HSE06+BSE run on Ca1 O8 Sr1 Y4 in Amm2 finished: refractive index at 589 nm with excitons = 2.046
HSEsol run on C8H9NSe in P-1, +1.5% biaxial strain in the (001) plane, other dimensions held finished: calculated band gap = 2.9 eV
HSE03 run on Sn1 Sr1 Zn1 in P-6m2, on the lattice of SrAgSn finished: density of states within about 0.2 eV of the Fermi level = 0.505 states/eV per atom
GGA-PBEsol run on NaCl-type copper(I) hydride finished: volume = 7 Å³/atom [expt.: CuH (P63mc): volume = 8.36 Å³/atom (diffraction)]
r²SCAN run on Fe1 Nb1 Ta2 Zr2 in C2/m finished: reflectance at 589 nm = 65.30 %, refractive index at 589 nm = 3.751, extinction coefficient at 589 nm = 4.545, refractive index at 193 nm = 1.409, extinction coefficient at 193 nm = 2.513
PET-MAD-S 1.6 (machine-learned potential) run on magnesium hexafluorostannate in P312 (remark: without LO-TO splitting) finished: highest zone-center phonon = 600 cm-1
r²SCAN run on zirconium orthosilicate in Cmmm finished: density = 4.929 g/cm³, mean distance to the nearest neighbour = 1.848 Å, lattice constant a = 6.354 Å, lattice constant b = 6.556 Å, lattice constant c = 2.965 Å, mean distance from the Zr site to its 6 nearest neighbours = 2.075 Å [expt.: ZrSiO4 (zircon (metamict)): density = 4.531 g/cm³ (298 K, metamict, radiation-damaged)]
SevenNet-l3i5 (machine-learned potential) run on Ca1 Co1 Zn3 in Pm-3m finished: volume = 19 Å³/atom
r²SCAN run on Cu1 Sn4 in P3_121 finished: formation energy = 0.2 eV/atom
DSH run on Ag1 Hg1 I1 S1 in Pmma, +2.4% biaxial strain in the (001) plane, other dimensions held finished: calculated band gap = 2.7 eV
HSE run on Cd1 Cr1 O10 Si4 in P4/ncc finished: electron effective mass = 0.53 m_e
HSE run on C1 O1 Rb1 in I4/mmm finished: onset of strong absorption (10 per μm) = 5.565 eV, reflectance at 589 nm = 7.045 %, refractive index at 589 nm = 1.723, extinction coefficient at 589 nm = 0.000, refractive index at 193 nm = 1.797, extinction coefficient at 193 nm = 0.774
r²SCAN run on Al1 Bi1 O3 in C2/m finished: lattice constant a = 9.663 Å, lattice constant b = 3.869 Å, lattice constant c = 6.582 Å, density = 7.766 g/cm³, mean distance to the nearest neighbour = 1.938 Å, β of the conventional cell = 99.21 ° [expt.: Al1 Bi1 O3 (perovskite, R3c): density = 8.201 g/cm³ (from unit-cell volume)]
GGA-PBEsol run on Cs1 Li3 O12 Ta4 in Im-3 finished: elastic constant C44 = 81.21 GPa, Poisson's ratio (Hill average) = 0.164, longitudinal speed of sound in a polycrystal = 5.889 km/s, transverse speed of sound in a polycrystal = 3.733 km/s, elastic Debye temperature = 541.1 K
HSE run on Cd2 Sr1 Te4 Y1 in P2/m finished: volume = 32 Å³/atom
GGA-PBEsol run on digallium pentatelluride in I4/m, +2% uniaxial strain along [100] finished: energy relative to the unstrained cell = 1.483 meV/atom, uniaxial stress, positive in tension = 0.834 GPa
PET-MAD-S 1.6+D3(BJ) (machine-learned potential) run on As1 Se2 in C2/m finished: volume = 25 Å³/atom
WC run on Hg1 Se1 Si1 in P3m1 finished: density of states within about 0.2 eV of the Fermi level = 0.302 states/eV per atom, mean Fermi velocity = 8.020 10⁵ m/s
HSE run on In2 Ni3 Pd2 in C2/m, +4.5% shear strain between [100] and [010] finished: calculated band gap = 0.0 eV
r²SCAN+rVV10 run on Cu1 Fe7 in Fm-3m finished: magnetic moment = 2.4 μB/atom
GW (G₀W₀@r²SCAN) run on zinc sulphide in P3m1, +2% biaxial strain in the (10-10) plane, other dimensions held finished: calculated band gap = 3.4 eV [expt.: unstrained ZnS (β, F-43m): band gap = 3.66 eV]
GGA-PBEsol run on In1 Sc1 Sr2 Te4 in P2/m finished: shear modulus (Hill average) = 22.91 GPa, Young's modulus (Hill average) = 57.33 GPa, Poisson's ratio (Hill average) = 0.251, longitudinal speed of sound in a polycrystal = 3.553 km/s, transverse speed of sound in a polycrystal = 2.048 km/s, elastic Debye temperature = 212.9 K
HSE12s run on rhombohedral perovskite LAO, +3% shear strain between [0001] and [11-20] finished: onset of strong absorption (10 per μm) = 6.460 eV, reflectance at 589 nm = 11.38 %, refractive index at 589 nm = 2.018, extinction coefficient at 589 nm = 0.000, refractive index at 193 nm = 2.689, extinction coefficient at 193 nm = 0.115 [expt.: unstrained LaAlO3 (R-3c): refractive index = 2 (single crystal, at 611 nm)]
PET-OMAD-S (machine-learned potential) run on Ba1 Cl6 Ni1 in R-3m, at 2 GPa finished: volume = 22 Å³/atom
r²SCAN run on Ba1 Ge1 Rh1 Sr1 in R3m, -2% biaxial strain in the (0001) plane finished: strain normal to the (0001) plane = 0.597 %
rev-vdW-DF2 run on Mn1 Te4 Ti1 in C2/m, at 6 GPa finished: density of states within about 0.2 eV of the Fermi level = 0.599 states/eV per atom, spin polarisation near the Fermi level = -21.38 %, largest spin moment on one atom = 2.500 μB
r²SCAN run on Ge3 V1 W4 in I4/mcm finished: volume = 15 Å³/atom
HSE06+D3(BJ) run on C18H10F3NO6S4 in P-1, at 2 GPa (remark: doubtful: the cell isn't fully relaxed) finished: volume = 10 Å³/atom [expt.: C18H10F3NO6S4 (P-1) at ambient pressure: volume = 11.74 Å³/atom (300 K, diffraction)]
LDA run on Co5 Nb1 Ni1 Ta1 in P4/mmm finished: formation energy = -0.3 eV/atom
rVV10 run on Mn2 Nb1 Te6 in C2/m finished: density of states within about 0.2 eV of the Fermi level = 0.463 states/eV per atom, spin polarisation near the Fermi level = -36.82 %, shear modulus (Hill average) = 16.98 GPa, Young's modulus (Hill average) = 42.86 GPa, largest spin moment on one atom = 2.564 μB, Poisson's ratio (Hill average) = 0.262
HSE run on Ca3 Ge1 O1 in Imma, +2.25% uniaxial strain along [010], other dimensions held finished: calculated smallest direct gap = 0.550 eV, energy relative to the unstrained cell = 4.055 meV/atom, uniaxial stress, positive in tension = 2.634 GPa [expt.: Ca3 Ge1 O1 (Imma): optical gap = 0.8 eV (from a Tauc plot for a direct gap, at room temperature, by diffuse reflectance, on a pressed powder)]
HSE run on Cl1 F3 H2 Li6 in Cm finished: mean distance from the Li site to its 6 nearest neighbours = 2.175 Å